DFT results

In2GaAlN4 (indium gallium aluminum nitride) [P3m1]
functional: GGA-PBE
calculated energy band gap: 0.53 eV

CuAl7 intermetallic [R-3m]
functional: GGA-PBE
calculated energy band gap: 0.00 eV

Fe2P2S3Se3 [Cm]
functional: rVV10
calculated energy band gap: 0.00 eV

BaSrZnTeO6 [F-43m]
functional: HSE06@PBE
calculated energy band gap: 2.79 eV

SnSSe [C2/m]
functional: PBE0@PBE
calculated energy band gap: 2.08 eV
experiment: SnSSe (alloy, P-3m1): band gap = 1.59 eV (nanostructure, diffuse reflectance)

InGaO3 (indium gallium oxide) [R32]
functional: HSE06@PBE
calculated energy band gap: 2.90 eV
experiment: InGaO3 (β-Ga2O3 type, C2/m): band gap = 3.3 eV (approximate)

ordered AlAs0.5P0.5 (010) [Pmc2_1], 13.6 Å film
functional: HSE06@PBE
calculated energy band gap: 2.05 eV

wurtzite CdTe [P63mc], (10-10) surface, 8.1 Å film
functional: revPBE
calculated energy band gap: 1.55 eV
experiment: CdTe (wurtzite, P63mc): band gap = 1.53 eV (nanostructure, micro-photoluminescence)